Simulation summary

Ti3Ni4(14-50) (space group R-3, no. 148) by r2SCAN → E_ads(H) from r2SCAN -0.85 eV
monoclinic Li2ZrO3 by r2SCAN → ρ_calc 4.19 g/cm3, decomposition energy (negative if stable) -18 meV/atom, crystal binding energy relative to isolated atoms 5.85 eV/atom [expt.: density = 4150 kg/m³ (298 K, theoretical density)]
BaGe2P2 (space group P42mc, no. 105) by r2SCAN → atomic volume 25.1 Å3/atom [expt.: volume = 24.66 Å³/atom (diffraction)]
Mg2InPN4(120) (space group Pmn21, no. 31) by r2SCAN → specific surface energy 1.61 J/m²
Sc3GaO6 (space group R-3, no. 148), O vacancy by the study of a defect in HSE06 (on r²SCAN's structures) → HSE06 donor ionization energy 2.57 eV, HSE06 defect acceptor level above the VBM 5.47 eV, deepest defect level from the nearest band edge (HSE06) 2.73 eV
ferrielectric CuInP2S6 by r2SCAN → theoretical VBM–CBM gap 1.88 eV
HfNb2C2(01-18) (space group R-3m, no. 166) by r2SCAN → vacuum work function 3.59 eV
Kurrol's salt (NaPO3) (space group P21/c, no. 14) by HSE06 → theoretical Eg (direct) 7.15 eV
Sr2Cu3 (space group Cmcm) by r2SCAN → ρ_calc 4.92 g/cm3, decomposition energy (negative if stable) 41 meV/atom, crystal binding energy relative to isolated atoms 3.08 eV/atom, density of states at the Fermi energy 0.47 per eV per atom
Cu2BeSiTe4 (space group I-42m) by HSE06 with spin-orbit coupling → difference between the direct and fundamental band gaps (HSE06+SOC) 0.23 eV, HSE06 energy gap without minus with spin-orbit interaction 0.22 eV
LaRh2Zn4 (space group I4/mmm) by r2SCAN → formation energy -0.43 eV/atom
CsYCdSe3 (space group Cmcm) by HSE06+D3 → theoretical VBM–CBM gap 3.08 eV [expt.: optical gap = 2.54 eV (for light along the 11.1 Å axis, at an unstated temperature, by optical absorption, on a single crystal)]
Cr8TiMo7F48 (space group R-3) by r²SCAN+U → bulk elastic modulus 32 GPa
ZrSeS2 (space group P21/m, no. 11) by HSE06 → theoretical Eg (direct) 1.26 eV, theoretical Eg (with SOC) 1.15 eV
Nb2B3 (space group Cmcm), (010) surface by r2SCAN → specific surface energy 3.07 J/m²
Ti6PtSb (space group Pm-3, no. 200) by r2SCAN → bulk elastic modulus 142 GPa